Computed values

monoclinic K₃MgCdBiO₆ (space group C2) was studied in PET-OMat-S (machine-learned potential), where its bulk elastic modulus equals 75 GPa.

Within SevenNet-0 (machine-learned potential), MgAgZn2 (space group P4/mmm) is found to have a lowest zone-center optical phonon frequency (negative if imaginary) of 73.18 1/cm.

SrGeSn2O6 (space group Imm2) was studied in PBEsol+D3, where its computed minimum direct band gap equals 2.161 eV.

GaAlN2 (space group Pmn21) (-3% biaxial strain in the (001) plane) was studied in DD-RSH-CAM, where its computed minimum direct band gap equals 5.046 eV.

hexagonal CaIrB (space group P-6m2) was studied in PET-OMat-S (machine-learned potential), where its shear modulus (VRH average) equals 38.12 GPa, its isotropic Young's modulus in the Voigt–Reuss–Hill (VRH) scheme equals 101.3 GPa, its elastic stiffness c11 equals 206.1 GPa, its elastic stiffness c12 equals 130.3 GPa, its elastic stiffness c13 equals 43.27 GPa and its elastic stiffness c33 equals 116.9 GPa.

Ti3S (space group R-3c) was studied in DFT-PBEsol, where its density of states within about 0.2 eV of the Fermi energy equals 0.978 states/eV per atom.

Within DFT (LDA), rhombohedral MgCdSSe (space group R3m) is found to have a volume of 24.4 A^3/atom.

orthorhombic NbW₂Mo₉ (space group Immm) (biaxially strained by -1.5% in the (010) plane) was studied in HISS, where its volume equals 15.3 A^3/atom.

triclinic LuMoO₄Br (space group P-1) (ε = +1.6% along [001], all other strain components zero) was studied in DD-RSH-CAM+SOC, where its computed band gap Eg equals 4.38 eV.

orthorhombic CsKTlTaSe₄ (space group I222) was studied in DFT-PBEsol, where its volume equals 33.4 A^3/atom.

Within PET-OMat-S (machine-learned potential), trigonal Cs₂KNb₃O₉ (space group P3m1) is found to have a volume of 15.2 A^3/atom.

rhombohedral Li₂TeBr₆ (space group R-3) was studied in TASK (remark: doubtful), where its electron band mass equals 1.96 m_0.

Within PET-OMAD-S (machine-learned potential), trigonal SiGe (space group P3m1) (at a pressure of 6 GPa) is found to have a lowest zone-center optical phonon frequency (negative if imaginary) of 51.17 1/cm.

1T-PdSe₂ (space group P-3m1) was studied in r²SCAN+rVV10, where its lowest zone-center optical phonon frequency (negative if imaginary) equals 126.4 1/cm.

tetragonal CaPdAlSi₂ (space group I-4m2) (biaxially strained by +1.2% in the (100) plane) was studied in SevenNet-l3i5 (machine-learned potential), where its lowest zone-center optical phonon frequency (negative if imaginary) equals -34.77 1/cm.

trigonal KLiPdF₆ (space group P312) (same cell size and shape as RbLiPdF₆) was studied in DFT-PBEsol, where its lowest zone-center optical phonon frequency (negative if imaginary) equals 75.39 1/cm, its average high-frequency dielectric constant equals 2.226, its directionally averaged long-wavelength refractive index equals 1.492 and its ne − no equals -0.079.

cubic Sr₂ScNbO₆ (space group Fm-3m) was studied in DFT (LDA), where its electron band mass equals 0.57 m_0.

tetragonal YSc₂InN₄ (space group I-4m2) (biaxially strained by -1.6% in the (001) plane) was studied in DFT-r2SCAN, where its volume equals 12.4 A^3/atom.

monoclinic K₂HOCl (space group P2₁/m) ([001] axis strained uniaxially by -1%) was studied in MACE-MPA-0 (machine-learned potential), where its volume equals 21.9 A^3/atom.

tetragonal Al₂SiSe (space group I-42d) was studied in DFT-r2SCAN, where its Debye temperature from elastic wave velocities equals 412.5 K.

Within DFT-PBEsol, CsZnSbBr6 (space group P312) (remark: doubtful) is found to have a hole effective mass (harmonic mean over directions) of 5.626 m_0.

Within r²SCAN+D3(BJ), 2H-SnS2 (space group P-3m1) (+0.75% shear strain between [1-100] and [0001]) (remark: doubtful: the differences between the cells may be largely numerical noise or rounding) is found to have a lattice contribution to the c-axis thermal conductivity at 300 K of 2.173 W/m-K. In experiments on SnS2 (P-3m1), the thermal conductivity is 3.45 W/(m K) (nanostructure, 16 nm, in the basal plane, 295 K, microfabricated thermoelectric measurement platform).

Within r²SCAN0, tetragonal CuGa₃Sb₂Se₂ (space group P-4m2) is found to have a volume of 25.0 A^3/atom.

Within PET-OMAD-S (machine-learned potential), cubic TiNb₂Mo (space group Fm-3m) (remark: without LO-TO splitting) is found to have a highest phonon wavenumber at q = 0 (without LO–TO splitting) of 252 1/cm.

Within DFT-PBEsol, TiNbAl4 (space group Amm2) (remark: without LO-TO splitting) is found to have a highest phonon wavenumber at q = 0 (without LO–TO splitting) of 373 1/cm.

NiB4 (space group R-3m) (-2% biaxial strain in the (0001) plane) was studied in DFT (LDA), where its computed band gap Eg equals 0.00 eV.

Within r²SCAN+D3(BJ)-ATM, HfGe2 (space group Cmcm) is found to have a computed band gap Eg of 0.00 eV. Experimentally, HfGe2 (Cmcm) has a band gap of 0 eV (a metal, no gap).

Within DFT-HSE06, Sn3Si7 (space group R3m) is found to have a formation energy from the elements of 0.14 eV/atom.

Within DFT-PBEsol, monoclinic Nb₃VRu₂ (space group Pm) is found to have a density of states within about 0.4 eV of the Fermi energy of 0.911 states/eV per atom, a highest Γ-point phonon frequency of the simulation cell of 278.0 1/cm and a ΔH_mix relative to V₂Ru (I4/mmm) and Nb₂Ru (I4/mmm) of 35.47 meV/atom.

Within DFT-HSE06, rhombohedral Nb₂GaAl₃ (space group R-3m) (same cell size and shape as Hf₂GaAl₃) (remark: without LO-TO splitting) is found to have a highest phonon wavenumber at q = 0 (without LO–TO splitting) of 474 1/cm.

tetragonal Sc₂TiGa (space group P4/mmm) was studied in SevenNet-l3i5 (machine-learned potential), where its bulk elastic modulus equals 72 GPa.

Cu2InAlSe4 (space group I-4) (-0.75% biaxial strain in the (001) plane) was studied in DFT-HSE06 (remark: without LO-TO splitting), where its highest phonon wavenumber at q = 0 (without LO–TO splitting) equals 350 1/cm.